Experiment gives BaAuSb (P63/mmc) a volume of 30.26 Å³/atom (293 K, diffraction). Within r2SCAN meta-GGA, BaAuSb [P63/mmc] is found to have a volume of 31 Å³/atom.

Within r²SCAN+rVV10, the potassium zinc iodide K2ZnI4 [Cmcm] is found to have a volume of 44 Å³/atom.

Within r2SCAN meta-GGA, the thorium rhodium phosphide ThRh2P2 [P4/nmm] is found to have a volume of 17 Å³/atom.

Within r2SCAN meta-GGA, the rubidium sodium tin oxide RbNa3SnO3 [R-3] is found to have a volume of 23 Å³/atom.

Within r²SCAN+rVV10, the potassium tin bromide K2SnBr6 [P-31m] is found to have a volume of 35 Å³/atom.

the lutetium zinc aluminum germanide LuZnAlGe2 [P-3m1] was studied in r2SCAN meta-GGA, where its volume equals 20 Å³/atom.

ordered Rb0.5Li0.5MgBi [P4/nmm] was studied in HSEsol, where its volume equals 30 Å³/atom.

When NaGe2VO6 (C2/c) is measured, the volume is 11.60 Å³/atom (diffraction). pyroxene NaGe2VO6 was studied in r²SCAN+rVV10, where its volume equals 11 Å³/atom.

Experiment gives Zr5AlSn3 (P63/mcm) a volume of 21.16 Å³/atom (diffraction). Within GGA-PBE, intermetallic Zr5AlSn3 [P6_3/mcm] is found to have a volume of 22 Å³/atom.

Experiment gives Tl3SbS4 (P1) a volume of 27.74 Å³/atom (diffraction). Tl3SbS4 [I-43m] was studied in HSEsol, where its volume equals 28 Å³/atom.

Within r2SCAN meta-GGA, B1 C4 Li1 N4 [P-43m] is found to have a volume of 17 Å³/atom.

the sodium iron oxide Na4FeO5 [P-1] was studied in r²SCAN+U, where its volume equals 12 Å³/atom.